DFT results

DFT (r2SCAN) run on Hf4AuC2N in R-3m finished: V/N = 14 Å³/atom
DFT (PBEsol) run on ZrPdSi in Pnma, (001) surface finished: electron work function = 4.3 eV
the study of a defect (r2SCAN, against HSE06's band edges) run on MgP2 in #33, Hf_P defect finished: defect formation energy E_f (EF at midgap, most favorable chemical potentials) = 4.35 eV, ΔHf of the defect at EF = E_VBM + Eg/2 on its energetically preferred site, in its most favorable growth limit = 4.35 eV
Boltzmann equation in PET-MAD, on a structure that the potential relaxed and DFT didn't run on AgScSe2 in #164, temperature: 300 finished: MLIP-BTE fraction of phonon thermal conductivity arising from intermode tunneling at 300 K = 15.22 %, four-phonon scattering fraction for heat-carrying phonons at 300 K (BTE, MLIP) = 25.0 %, phonon mean free path at 50% cumulative lattice thermal conductivity at 300 K (BTE, machine-learning potential) = 1.9 nm, aa component of the lattice thermal conductivity tensor at 300 K (phonon Boltzmann equation, ML interatomic potential) = 1.32 W/(m·K), κph,b (300 K, MLIP + BTE) = 1.32 W/(m·K), phonon thermal conductivity along the c axis at 300 K from the BTE with an ML potential = 0.67 W/(m·K)
r2SCAN+rVV10 run on ordered SrSe0.75S0.25(01-18) in #166 finished: surface energy σ = 0.5 J/m2
r2SCAN, against HSE06's band edges run on Cd4ZnS5 in R3m, Na on Cd's site finished: acceptor level above the VBM = 0.37 eV, min(ET − EV, EC − ET) for the deepest defect level = 0.37 eV, defect luminescence band maximum = 1.59 eV, classical capture barrier = 2.64 eV
r2SCAN+rVV10 run on CsCrV2O7 in P2/c finished: V/N = 13 Å³/atom
DFT (r2SCAN) run on CuZn2GaTe4 in #82, spin-restricted finished: E_f = -0.5 eV atom⁻¹
r2SCAN+rVV10 run on In2SeS2(211) in #109 (remark: perhaps lowered by a distortion) finished: surface energy σ = 0.6 J/m2
DFT (r2SCAN) run on ThMgPb in I4/mmm, (112) surface (remark: on (112), N next to Th, H to Mg and Th) finished: final-state energy for NH3 dissociation onto adjacent sites (r2SCAN) = -1.75 eV
r2SCAN+rVV10 run on Pr3TaO4Br6(10-10) in #176 (remark: 4f levels left out) finished: electron affinity (semilocal DFT) = 4.61 eV, E_vac − E_VBM (semilocal DFT) = 7.97 eV
DFT (r2SCAN) run on YZrIn6 in #123 finished: B0 = 70 GPa
DFT (r2SCAN) run on Heusler Ni2HfAl finished: modulus of elasticity in shear = 50 GPa, Young's modulus E = 136 GPa
HSE06+D3 run on Na4SeS in P4/mmm finished: magnetic moment per atom = 0.0 μB/atom
DFT (PBEsol) run on epsilon-dititanium nitride in #136 finished: D_calc = 5.05 g/cm³, signed distance to the hull of all other phases (positive above) = -63 meV/atom, DOS at EF = 0.48 per eV per atom; vs experiment: density 4.91 g/cm³ (X-ray density)
r2SCAN+U, scaled to measurement run on CdBe2Se3 in #43 finished: r²SCAN+U emission energy Eem of Mn²⁺ = 2.14 eV
r2SCAN+rVV10 run on YAuSn in #186 finished: D_calc = 9.66 g/cm³, signed distance to the hull of all other phases (positive above) = 37 meV/atom, atomisation energy per atom = 4.80 eV atom⁻¹, DOS at EF = 0.12 per eV per atom
DFT (r2SCAN) run on MnP-type palladium monosilicide in #62, dilute limit of Ga doping finished: solution energy of Ga on the Si site = -0.46 eV, solution energy of Ga on the Si site at saturation = -0.18 eV, volume change per Ga atom substituting for Si = 1.0 Å3, Ga–vacancy binding energy for Ga on the Si site = -0.07 eV
DFT (r2SCAN) run on NiPdAl2(110) in #123, spin-restricted finished: electron work function = 4.8 eV
r2SCAN+rVV10 run on strontium magnesium fluoride in #36 finished: modulus of elasticity in shear = 37 GPa, Young's modulus E = 95 GPa
hybrid DFT (HSE06) run on ordered Hg0.2Cd0.8Se in #160 finished: valence-band Nv*K* at the HSE06 level = 1.2, smallest eigenvalue of the HSE06 hole effective mass tensor = 0.45 mₑ, HSE06 hole effective mass along the heaviest direction = 7.94 mₑ, smallest HSE06-calculated vertical energy distance from the hole band to the next band near the VB edge = 0.08 eV, assured valence-band Fermi surface complexity factor Nv*K* from HSE06 = 1.2, assured hole density-of-states effective mass (HSE06) = 0.73 mₑ
r2SCAN+rVV10 run on ordered CdTe0.8Se0.2 in #156 finished: E_f = -0.5 eV atom⁻¹
DFT (r2SCAN) run on Cu2InBSe4(102) in #82 finished: surface energy σ = 0.4 J/m2
r2SCAN+rVV10 run on magnesium orthotellurate(11-20) in #148 (remark: about 0.6 eV more on a face of like energy) finished: electron affinity (semilocal DFT) = 2.03 eV, E_vac − E_VBM (semilocal DFT) = 6.11 eV
hybrid DFT (HSE06) run on carbon tetrafluoride in #15 finished: calculated min. direct gap = 12.22 eV
DFT (r2SCAN) run on Sr2InTaO6 in P21/c finished: E_f = -3.0 eV atom⁻¹
hybrid DFT (HSE06) run on BaY2PdO5 in #127 finished: calculated Eg = 4.0 eV
G0W0 with the Bethe-Salpeter equation (from r2SCAN) run on Ba3(PSe4)(PO4) in P-1 finished: calculated optical gap E_opt from G_0W_0 plus the Bethe-Salpeter equation = 2.68 eV, G0W0-BSE energy of the first direct exciton = 2.68 eV, calculated exciton binding energy Eb accounted for in the optical band gap = 0.40 eV
DFT (r2SCAN) run on Cs2K2Au in #123 finished: calculated Eg = 0.0 eV
DFT (r2SCAN) run on titanium in #213, spin-restricted finished: calculated Eg = 0.0 eV; vs experiment: Ti (P63/mmc): band gap 0 eV (a metal, no gap)
r2SCAN, against HSE06's band edges run on HP3-silicon disulfide, As_Si defect finished: As donor level below the conduction band minimum = 2.26 eV, min(ET − EV, EC − ET) for the deepest defect level = 2.00 eV, acceptor level above the VBM = 2.20 eV
DFT (r2SCAN) run on CuInMo2O8 in #15 finished: ε∞ (r2SCAN) = 10.04